Computed values

Fr2MnV2O6Br2 [Cmm2]; r2SCAN+U shifted to the HSE06 gap; direct absorption edge (α = 1 μm⁻¹): 3.23 eV; computed absorption onset relative to the band gap: 0.03 eV; direct absorption edge (α = 10 μm⁻¹): 4.56 eV; direct absorption coefficient at 589 nm: 0.00 per μm; photovoltaic efficiency limit of a 0.5 μm film from direct optical transitions: 2.2 %
GdLi3As2 [P-3m1, #164]; r2SCAN meta-GGA; largest magnetic moment from the spin density integrated over an atomic sphere: 7.03 μ_B
silicon (Si) [Imma, #74]; r2SCAN meta-GGA; volume per atom: 20.8 A^3/atom; vs lab value: Si (Fd-3m): volume = 20.02 Å³/atom (diffraction)
C9H11FN2O3 [P-1, #2]; r2SCAN+rVV10; mh* (8° from a): 4.7 mₑ; mh at 2° to [001]: 18 mₑ
Ga2ZnCu6 [C2/m, #12]; r2SCAN meta-GGA; σ_abs/V for a small spherical nanoparticle in water at λ = 400–700 nm: 20 μm²/μm³; σ_abs/V for a small spherical nanoparticle in water at λ = 700–1350 nm: 2.1 μm²/μm³
SnInRh3S2 [R-3m, #166]; r2SCAN meta-GGA; bulk modulus: 118 GPa
Pd4Ga3Ge [R3]; r2SCAN meta-GGA; formation energy per atom: -0.58 eV/atom
C4H10CaN8O6 [P-1]; r2SCAN+rVV10; energy above the convex hull: 247 meV per atom; cohesive energy (E_coh): 4.48 eV/atom; theoretical density: 1.95 g/cm³